First-principles data

tungsten arsenide (WAs$_{2}$) (C2/m), lattice parameters set to NbAs$_{2}$ values
functional: DFT-PBEsol
DOS within ~0.2 eV of E$_{F}$: 0.446 states/eV per atom

PdAg intermetallic (P4/mmm), lattice parameters set to PdZn values
functional: DFT-PBEsol
Drude ħω_p (rms average over x, y and z): 6.788 eV
free-carrier plasma energy in the ab plane: 6.961 eV
c-axis Drude plasma frequency: 6.427 eV
bulk resistivity × MFP, directional mean: 9.184 10⁻¹⁶ Ω m²
resistivity–mean free path product in the basal plane: 8.348 10⁻¹⁶ Ω m²
ρλ along the c-axis: 11.48 10⁻¹⁶ Ω m²

hcp Ti, under biaxial strain of +1.6% in the (0001) plane
functional: PET-MAD-S 1.6 (machine-learned potential)
mean atomic volume: 17.8 Å³ per atom
experiment: unstrained Ti (P63/mmc): volume = 17.64 Å³/atom (diffraction)

scandium aluminum nitride (ScAl$_{2}$N$_{3}$) (I-4m2)
functional: PET-OMAD-S (machine-learned potential)
bulk modulus B: 175 GPa

rock-salt CsH (Fm-3m)
functional: rSCAN
hole effective mass (harmonic mean over directions): 0.719 m_0

AlGa$_{2}$ intermetallic (Fm-3m)
functional: MACE-MPA-0 (machine-learned potential)
mean atomic volume: 20.3 Å³ per atom

zirconium nickel germanide (ZrNiGe) (F-43m), lattice parameters set to TiNiGe values
functional: MS2
total magnetic moment per atom: 0.00 μB per atom

fluorite-type AuIn$_{2}$
functional: DFT-PBEsol
lowest ω$_{opt}$(Γ) (< 0 if imaginary): 116.4 1/cm
λ$_{e}$-ph: 0.391
mean free path of electrons at 300 K: 15.31 nm

perovskite KZnF3 (Pm-3m)
functional: DFT-PBEsol
remark: without LO-TO splitting
highest optical phonon frequency at Γ: 422 1/cm
experiment: highest zone-centre phonon = 408.1 cm⁻¹ (single crystal, infrared reflectivity at room temperature)

TiAl2Ru3 (P4/mmm)
functional: DFT-r2SCAN
formation enthalpy: -0.80 eV/atom

Pb$_{2}$SeS (P4/mmm)
functional: DFT-PBEsol
mean atomic volume: 27.2 Å³ per atom

TiO$_{2}$-B
functional: GFN1-xTB (tight binding)
mean atomic volume: 10.6 Å³ per atom
experiment: TiO2 (P42/mnm): volume = 10.41 Å³/atom (diffraction)

sodium lithium bromide (Na$_{3}$LiBr$_{4}$) (Pm-3m)
functional: PBE+D3(BJ)
remark: doubtful: the cell and its end members may not have kept one structure
enthalpy of mixing ΔH$_{mix}$ from the Fm-3m end members NaBr and LiBr: 21.89 meV per atom

cuprite Cu$_{2}$O, +1% biaxial strain in (001), no Poisson relaxation
functional: DFT-PBEsol
hole effective mass (harmonic mean over directions): 0.376 m_0
E$_{strain}$: 1.802 meV per atom
avg. in-plane stress (+ = tension): 2.541 GPa
experiment: unstrained Cu2O (Pn-3m): hole mass = 0.7 m_e

indium aluminum oxide (InAlO$_{3}$) (R3m), under biaxial strain of +2.4% in the (0001) plane
functional: DFT-r2SCAN
remark: doubtful
hole effective mass (harmonic mean over directions): 1.649 m_0

3R-CuAlO$_{2}$
functional: WC
remark: doubtful
hole effective mass (harmonic mean over directions): 2.148 m_0
experiment: hole mass = 0.6 m_e (delafossite 3R, single crystal, in the basal plane, 300 K, ARPES)